Crystal; Space group; Case; Theory; Remark; Ionization potential [eV]; measured
ZnIn2S4; -; neutral S vacancy (next to 3 In and 1 Zn) in a sheet, 28-atom cell; PBE+D3; doubtful; 6.1; -
In2S3; R-3c; (10-11) surface, 8.2 Å film; PW91; -; 6.8; -
rhombohedral Cd5STe4; No. 160; (11-20) surface plane, 9.2 Å slab; DFT (PBE); -; 5.4; -
trigonal InGaSb2; No. 156; (11-20) surface plane, 9.1 Å slab; r2SCAN meta-GGA; -; 5.0; -
tetragonal Bi2O2Se; No. 139; (101) surface plane, 11.1 Å slab; DFT (PBE); -; 4.5; Bi2O2Se (I4/mmm): ionisation energy = 5.1 eV (n-type, valence band level)
CdGeSe2; R3m; sheet, 1 layer; rev-vdW-DF2; doubtful; 6.0; -
orthorhombic GeO2; No. 20; (110) surface plane, 4.4 Å slab; DFT (PBE); -; 8.1; -
SnGeTe2; -; atomically thin sheet; RPBE; doubtful; 3.9; -
monoclinic KSbS2; No. 15; (001) surface plane, 14.6 Å slab; r2SCAN meta-GGA; -; 4.9; -
α-GeSe; No. 62; atomically thin sheet, 3 monolayers; SCAN; -; 4.7; GeSe (orthorhombic (GeS-type, Pnma)): ionisation energy = 5.47 eV (photoemission)
Na2CdSnS4; I-42m; (001) surface, 6.6 Å film; HSE06@PBE; -; 7.1; -
Si-I; -; (110) surface plane, H-terminated 7.7 Å slab; DFT (PBEsol); -; 4.7; -
rhombohedral Zn5SSe2Te2; No. 160; (11-20) surface plane, 4.1 Å slab; DFT-LDA; -; 5.8; -
In3Ga3Se4Te2; -; atomically thin sheet; PBE+SOC; doubtful; 5.3; -
trigonal LaYO3; No. 156; (11-20) surface plane, 3.8 Å slab; HSE06@PBE; -; 5.5; -
trigonal K2PtC2; No. 164; (11-20) surface plane, 5.1 Å slab; TPSS; -; 1.1; -